First-principles data

We ran r2SCAN meta-GGA on B11 TiAu (uniaxial strain ε = +1.6% along [001]) and found that its volume per atom is 17 A^3/atom. In the lab, unstrained TiAu (Pm-3m) shows a volume of 17.23 Å³/atom (diffraction). We ran r2SCAN meta-GGA on MoCo4Al3 [#123] and found that its volume per atom is 12 A^3/atom. When In4As3Sb [#160] is calculated with r²SCAN+SOC, the volume per atom is 30 A^3/atom. We ran PBEsol+D3(BJ) on Pb2HgZn3O6 [#156] and found that its volume per atom is 15 A^3/atom.